[DFT-LDA] NiSe2 (space group P-3m1) (remark: doubtful: it includes the strain energy of another functional's geometry): formation energy = -0.3 eV/atom [expt.: NiSe2 (Pa-3): formation enthalpy = -109 kJ/mol, or -0.376 eV per atom (give or take 0.044, at 298 K)]
[DFT (PBEsol)] ordered InP0.8Sb0.2 (space group R3m): mean atomic volume = 27 Å³ per atom
[HSE06 hybrid DFT] CsRbPdGe2 (space group P-6m2): formation energy = -0.1 eV/atom
[HSE06 hybrid DFT] body-centered tetragonal In: calculated Eg = 0.0 eV [expt.: band gap = 0 eV (a metal, no gap)]
[r2SCAN meta-GGA] BaCr3O4 (space group Cmmm), lattice fixed to that of BaMn3O4: N(E) within ~0.2 eV of EF = 0.273 states/eV per atom, spin polarisation near the Fermi level = 79.19 %, maximum site-projected spin moment = 3.561 μB
[mBEEF] NbTa2Fe3 (space group P4/mmm): N(E) within ~0.2 eV of EF = 0.689 states/eV per atom, spin polarisation near the Fermi level = 55.42 %, maximum site-projected spin moment = 1.599 μB
[SevenNet-0 (machine-learned potential)] AgZn2GaO4 (space group I-42m): K0 = 118 GPa
[PET-OMat-S (machine-learned potential)] Cu4NiAl5 (space group P4/mmm): minimum optical phonon frequency ω_min at the Γ point (imaginary modes negative) = 71.79 cm^-1
[OFR2] Al8N4AsP3 (space group Cm): mean atomic volume = 15 Å³ per atom
[r2SCAN meta-GGA] Ti2TaC (space group P6_3/mmc): mean atomic volume = 14 Å³ per atom
[DFT (PBEsol)] NiCu2Sn4 (space group C2/m): K0 = 94 GPa
[PET-OMat-S (machine-learned potential)] YLuFe2CGe2 (space group Cm): mean atomic volume = 16 Å³ per atom
[EV93] wurtzite GaP (space group P63mc), +1.5% shear strain between [1-100] and [0001]: electron band mass = 0.21 m0 [expt.: unstrained GaP (zincblende, F-43m): electron mass = 0.34 m_e]
[HSE06 hybrid DFT] Cd2Zr3O8 (space group C2/m), (010) biaxial strain, ε = +1%: calculated smallest valence-to-conduction band gap at the same k-point = 4.847 eV, strain energy = 1.767 meV/atom, mean in-plane stress (negative in compression) = 2.229 GPa
[LAK] Cu7Cd (space group Fm-3m), at 5 GPa: calculated Eg = 0.0 eV
[DFT (PBEsol)] Ni3Cd (space group I4/mmm), lattice fixed to that of Ni3Zn: N(E) within ~0.2 eV of EF = 1.036 states/eV per atom, spin polarisation near the Fermi level = -45.28 %, maximum site-projected spin moment = 0.303 μB
[PET-OMat-S (machine-learned potential)] Sc2Pd11AuIn2 (space group I4/mmm): c44 = 74.14 GPa, ν_VRH = 0.338, longitudinal acoustic velocity (polycrystalline average) = 4.404 km s⁻¹, aggregate shear-wave velocity VS = 2.179 km s⁻¹, Debye temperature ΘD from the average sound velocity = 286.5 K
[MACE-MPA-0 (machine-learned potential)] Hf5Bi4 (space group I4/m): mean atomic volume = 26 Å³ per atom
[r2SCAN+rVV10] HfTe2 (space group P6_3/mmc): N(E) within ~0.2 eV of EF = 0.181 states/eV per atom
[DFT (PBEsol)] Fr3HBr2 (space group P-3m1): static dielectric constant κ = 8
[MS0] RbGeBiI6 (space group P312): direction-averaged hole mass mh (harmonic mean) = 7.794 m0
[r2SCAN meta-GGA] MnCo3 (space group P6_3/mmc), (0001) biaxial strain, ε = +1%: calculated Eg = 0.0 eV
[SCAN0] Ag3AuCd2Ge2S4Se4 (space group C2): calculated smallest valence-to-conduction band gap at the same k-point = 2.282 eV
[HSE06 hybrid DFT] cubic K2TeBr6, under uniaxial strain of -3% in the [001] direction: density = 3.566 g/cm³, average nearest-neighbor distance = 2.942 Å, shortest center-to-vertex distance in the Br coordination polyhedron = 2.687 Å, maximum first-shell bond length around bromine = 2.699 Å, avg. transverse strain εT = 1.157 %
[r2SCAN meta-GGA] Hf4Mn2Fe3Co3 (space group P-1) (remark: doubtful: it includes the strain energy of another functional's geometry): formation energy = -0.2 eV/atom
[MACE-MPA-0 (machine-learned potential)] Ni7Au2 (space group P-62m): mean atomic volume = 13 Å³ per atom
[r2SCAN meta-GGA] ScTaFeGe2 (space group C2/m): N(E) within ~0.2 eV of EF = 0.362 states/eV per atom, Hill shear modulus = 87.84 GPa, Young's modulus (Voigt–Reuss–Hill average) = 223.2 GPa, ν_VRH = 0.270, longitudinal acoustic velocity (polycrystalline average) = 5.551 km s⁻¹, aggregate shear-wave velocity VS = 3.114 km s⁻¹
[r2SCAN meta-GGA] Rb2Al2As2O (space group C2/m): formation energy = -1.3 eV/atom
[MACE-MPA-0 (machine-learned potential)] MnCdGe2As4 (space group I-4): K0 = 52 GPa
[TM] MnRhBi3 (space group Cmmm): N(E) within ~0.2 eV of EF = 0.526 states/eV per atom, spin polarisation near the Fermi level = 0.86 %, maximum site-projected spin moment = 4.062 μB
[HISS] TaCo3 (space group Pmmn): mean atomic volume = 13 Å³ per atom [expt.: TaCo3 (Pm-3m): volume = 12.36 Å³/atom (diffraction)]
[DFT (PBEsol)] CrFe2Rh (space group I4/mmm) (remark: doubtful): longitudinal acoustic velocity (polycrystalline average) = 5.456 km s⁻¹, aggregate shear-wave velocity VS = 3.498 km s⁻¹, Debye temperature ΘD from the average sound velocity = 502.6 K